{"formula": "CsNaNi2F6", "sg": "No. 38", "xc": "r2SCAN+rVV10", "largest atomic moment [μB]": 1.67, "magnetisation [T]": 0.00, "lead of parallel spins over the best other order [meV per magnetic atom]": -106}
{"formula": "La2CuAuSe4", "sg": "No. 13", "xc": "r2SCAN+rVV10", "volume [Å³ per atom]": 24.2}
{"formula": "L12 Pt3Al", "experiment": "Pt3Al (phase not stated): density 17.453 g/cm³ (X-ray)", "xc": "r²SCAN", "density [g/cm³]": 17.28, "energy above competing phases [meV/atom]": 17, "cohesive energy [eV/atom]": 5.88, "states at Fermi level [per eV per atom]": 0.69}
{"formula": "UCuGa", "sg": "No. 186", "xc": "r²SCAN", "density [g/cm³]": 10.69, "energy above competing phases [meV/atom]": 50, "cohesive energy [eV/atom]": 4.24, "states at Fermi level [per eV per atom]": 0.19}
{"formula": "Mn6PtGa", "sg": "No. 187", "xc": "r²SCAN", "density [g/cm³]": 8.39, "cohesive energy [eV/atom]": 3.79, "states at Fermi level [per eV per atom]": 0.44}
{"formula": "Lu3Zn4", "sg": "No. 139", "xc": "r²SCAN", "net magnetic moment [μB per atom]": 0.00}
{"formula": "Be3P2", "sg": "No. 142", "xc": "HSEsol", "computed band gap [eV]": 1.35}
{"formula": "FeCr4VS8", "sg": "No. 10", "xc": "r²SCAN", "net magnetic moment [μB per atom]": 0.00}
{"formula": "Y2PtTe3", "sg": "No. 156", "xc": "GGA-PBE", "density [g/cm³]": 6.16, "energy above competing phases [meV/atom]": 36, "cohesive energy [eV/atom]": 4.75}
{"formula": "KLuW2O8", "sg": "No. 15", "xc": "r²SCAN", "density [g/cm³]": 7.61, "energy above competing phases [meV/atom]": -43, "cohesive energy [eV/atom]": 6.39}
{"formula": "Sr4MnO5", "sg": "C2", "xc": "r2SCAN+U", "density [g/cm³]": 5.04}
{"formula": "TiNiSi-type LaPtSn", "sg": "No. 62", "experiment": "volume 23.63 Å³/atom (diffraction)", "xc": "GGA-PBE", "volume [Å³ per atom]": 24.5}
{"formula": "TaVCN", "sg": "No. 160", "xc": "r²SCAN", "bulk modulus [GPa]": 304}
{"formula": "SrAs2S4", "sg": "P1", "xc": "HSE", "computed least direct gap [eV]": 2.94}
{"formula": "LiMoF4", "sg": "No. 13", "xc": "HSE", "computed band gap [eV]": 4.33}
{"formula": "Li3TlCl6", "sg": "No. 146", "xc": "r2SCANh", "volume [Å³ per atom]": 21.1}